With revTPSS, we obtain for rock-salt CeS a unit-cell edge length a of 5.654 Å. Experiment gives it a = 5.778 Å (cubic).

Calculations on NaBH4 (space group P42/nmc) with rev-vdW-DF2 yield a unit-cell edge length a of 4.302 Å and a c of 5.818 Å. Experimentally, it has a = 4.332 Å (low-temperature tetragonal, below 190 K, X-ray diffraction).

Calculations on Tl3VS4 (space group I-43m) with r²SCAN yield a unit-cell edge length a of 7.597 Å. As measured, it has a = 7.497 Å (cubic).

With AM05, we obtain for HgCl (space group I4/mmm) a unit-cell edge length a of 4.679 Å and a c of 10.908 Å. In experiments on it, a = 4.47, c = 10.91 Å (D3_1 type).

Calculations on Ba2NiWO6 (space group Fm-3m) with optB86b-vdW yield an average volume per atom of 13.1 Å^3/atom. Experimentally, Ba2NiWO6 (Fm-3m) has a volume of 13.12 Å³/atom (diffraction).

Calculations on rock-salt CaTe with GGA-PBE yield a B0 of 37 GPa. Experimentally, CaTe (Fm-3m) has a bulk modulus of 42 GPa (powder).

Calculations on A15 Mo3Al (space group Pm-3n) with PBE0 yield a unit-cell edge length a of 4.921 Å. Experimentally, it has a = 4.95 Å (A15).

Calculations on IrGe (space group Pnma) with PBE0 yield a unit-cell edge length a of 5.618 Å, a lattice parameter b of 3.436 Å and a c of 6.365 Å. In the lab, IrGe (Pnma) shows a = 5.6, b = 3.494, c = 6.287 Å (295 K, powder X-ray diffraction, on the paper's own axes).

With GGA-PBEsol, we obtain for cubic Fe3O4 a longitudinal velocity of sound of 6.88 km s⁻¹, a shear wave velocity of 3.20 km s⁻¹ and a ΘD of 497 K. Experiment gives Fe3O4 (Fd-3m) a longitudinal speed of sound of 7.4 km/s (magnetite), a transverse speed of sound of 3407 m/s, or 3.407 km/s (magnetite, inverse spinel, single crystal, isotropic aggregate average from single-crystal constants, GHz ultrasonic interferometry) and a Debye temperature of 548 K (298 K, IR absorption).

With optB88-vdW, we obtain for spinel CdCr2O4 a computed minimum direct band gap of 1.51 eV.

With r²SCAN, we obtain for skutterudite RhSb3 a B0 of 97 GPa. Experimentally, it has a bulk modulus of 95 GPa (skutterudite).

With GGA-PBE, we obtain for V5Ge3 (space group I4/mcm) a unit-cell edge length a of 9.576 Å and a c of 4.843 Å. As measured, it has a = 9.566, c = 4.841 Å (polycrystal, powder X-ray diffraction).

Calculations on huntite-type GdFe3(BO3)4 with PBE0 yield a computed minimum direct band gap of 4.55 eV.

With B3LYP, we obtain for brucite (Mg(OH)2) a unit-cell edge length a of 3.168 Å and a c of 4.952 Å. In experiments on Mg(OH)2 (P-3m1), a = 3.147, c = 4.769 Å (brucite).

With DFT-LDA, we obtain for eta-Ti4Ni2O a shear modulus (isotropic average) of 72.5 GPa, an E_iso of 195 GPa, an orientation-averaged Poisson's ratio of 0.342, an elastic tensor component C11 of 290 GPa, an elastic tensor component C12 of 164 GPa and an elastic tensor component C13 of 164 GPa. When Ti4Ni2O (phase not stated) is measured, the Young's modulus is 261.9 GPa (reaction phase in brazed joint, nanoindentation).

With G₀W₀@r2SCAN, plus r2SCAN's shift by spin-orbit coupling, we obtain for zinc-blende GaSb (space group F-43m) (on the r2SCAN+rVV10 structure) a computed minimum direct band gap of 0.70 eV. As measured, it has a band gap of 0.68 eV (zinc-blende, direct).

With SCAN, we obtain for stibnite Sb2S3 a heat of formation of -0.25 eV per atom. Measurements on it find a formation enthalpy of -36 kcal/mol (298 K).

With RPBE, we obtain for rhombohedral Cs4PbBr6 a computed minimum direct band gap of 4.04 eV. In experiments on it, the optical gap is 3.6 eV (powder, 295 K, diffuse reflectance).

Calculations on B2 YRh (space group Pm-3m) with r2SCAN+D3 yield a unit-cell edge length a of 3.397 Å. In experiments on it, a = 3.41 Å (CsCl type, 298 K).

Calculations on T′-Nd2CuO4 (space group I4/mmm) (on the r2SCAN structure) with r2SCAN with independent particles and HSE06's gap, at 589 nm yield a n of 2.43 and a birefringence δ of 0.636.

Calculations on Ti2SnC MAX phase with MS2 yield an average volume per atom of 14.9 Å^3/atom.

With r²SCAN, we obtain for Li2GeO3 (space group Cmc21) an average volume per atom of 10.6 Å^3/atom. In experiments on it, the volume is 10.66 Å³/atom (diffraction).

Calculations on zircon-type LuPO4 (space group I41/amd) with MS2 yield an elastic tensor component C33 of 407 GPa, an elastic tensor component C44 of 83.7 GPa and an elastic tensor component C66 of 22.4 GPa. In the lab, it shows a C33 of 382 GPa (Brillouin scattering), a C44 of 84.6 GPa (Brillouin scattering) and a C66 of 21.7 GPa (Brillouin scattering).

With r2SCAN, corrected for spin-orbit coupling, we obtain for In2Te3 (space group Imm2) a computed minimum direct band gap of 0.55 eV. Experiment gives In2Te3 (F-43m) a smallest direct gap of 1.14 eV (298 K).